When HfC$_{2}$N$_{4}$ [#10] is calculated with r²SCAN+rVV10, the mass density is 4.19 g/cm3 and the energy of cohesion is 6.43 eV/atom.

We ran r²SCAN+rVV10 on MoNaO$_{2}$ [#166] and found that its maximum on-site magnetic moment is 0.71 Bohr magnetons, its spontaneous magnetization is 0.00 T, its absolute value of the spin polarization at E$_{F}$ is 0.0 % and its energy by which FM order is favored over the best competing order is -18 meV per magnetic atom.

Experimentally, Mg3Sb2 (P-3m1) has a band gap of 0.82 eV (α, 298 K). When Mg$_{3}$Sb$_{2}$ [#164] (start: r²SCAN) is calculated with GW (G₀W₀@r²SCAN), the computed bandgap is 1.01 eV.

Measurements on IrLaSi2 (Cmcm) find a band gap of 0 eV (oC16 (CeNiSi2 type), a metal, no gap). When IrLaSi$_{2}$ [#63] is calculated with r2SCAN meta-GGA, the computed bandgap is 0.00 eV.

When Lu$_{2}$BaO$_{4}$ [#227] is calculated with HSE06 hybrid DFT, the computed direct band gap is 4.93 eV.

When SnThLa$_{2}$S$_{6}$ [#11] is calculated with r²SCAN+rVV10, the formation energy per atom is -1.99 eV/atom.

We ran PBE+D3 on AgSe$_{2}$O$_{5}$ [#82] and found that its mass density is 3.73 g/cm3 and its DOS at E$_{F}$ is 0.49 per eV per atom.

When P$_{4}$O$_{2}$S$_{6}$ [#15] is calculated with r²SCAN+D4, the volume per atom is 22.4 A^3/atom.

We ran r²SCAN+rVV10 on Nb$_{2}$OTe$_{2}$ [#139] and found that its mass density is 6.47 g/cm3, its energy of cohesion is 5.43 eV/atom and its DOS at E$_{F}$ is 0.476 per eV per atom.

Experimentally, MoSrO4 (scheelite, I41/a) has a bulk modulus of 71 GPa (powder, 300 K, high-pressure x-ray diffraction). We ran r2SCAN meta-GGA on MoSrO$_{4}$ [#125] and found that its bulk modulus is 71 GPa.

When AgTbBaTe$_{3}$ [#63] is calculated with HSE06 hybrid DFT (remark: 4f levels left out), the computed bandgap is 1.34 eV.

We ran r2SCAN meta-GGA on Cu$_{4}$NaSe$_{4}$ [#194] and found that its mass density is 5.65 g/cm3, its energy relative to competing phases is 8 meV per atom, its energy of cohesion is 3.36 eV/atom and its DOS at E$_{F}$ is 0.27 per eV per atom.

When dolomite-type B2CrO6Tm is calculated with DFT (PBE), the volume per atom is 10.2 A^3/atom.

We ran HSE06 hybrid DFT on K3LuSb2 [Ibam] and found that its computed bandgap is 1.64 eV.

We ran r2SCAN meta-GGA on In$_{3}$Au$_{9}$Sm$_{2}$ [#115] and found that its volume per atom is 20.2 A^3/atom.

When Mn$_{9}$O$_{8}$Cl$_{2}$ [#115] (transition: Curie) is calculated with r²SCAN fit to orders, the θ$_{CW}$ (fit to energies of magnetic configurations) is -1642 K.

In the lab, Cd2BaP2 (P-3m1) shows a band gap of 1.46 eV (powder, photoluminescence). When Cd$_{2}$BaP$_{2}$ [#139] is calculated with HSEsol, the computed bandgap is 0.51 eV.

We ran an optimally tuned hybrid (PBE-based, from PBEsol's permittivity) on TmHCl$_{2}$ [#194] (permittivity: PBEsol) (remark: 4f levels left out) and found that its computed difference between the minimum direct gap and the fundamental gap with the optimally tuned hybrid functional is 0.00 eV, its tuned short-range Fock exchange fraction α is 38.0 % and its Wannier spread Ω of the orbital used for tuning is 1.68 Å².

When Tl2MnPdCl6 [C2] is calculated with r²SCAN+U, the formation energy per atom is -1.17 eV/atom.

When Pt$_{2}$Ti [#139] is calculated with r2SCAN meta-GGA, the formation energy per atom is -0.90 eV/atom.

When NiGdP [#194] is calculated with r2SCAN meta-GGA, the computed bandgap is 0.00 eV.

When Be7Se4S3 [P63] is calculated with HSEsol, the volume per atom is 15.6 A^3/atom.

When ZrNiS$_{2}$ [#10] is calculated with r²SCAN+rVV10, the formation energy per atom is -1.37 eV/atom.

We ran r²SCAN+rVV10 on CrTlTe$_{2}$ [#164] and found that its shear modulus is 22 GPa and its Young's modulus is 57 GPa.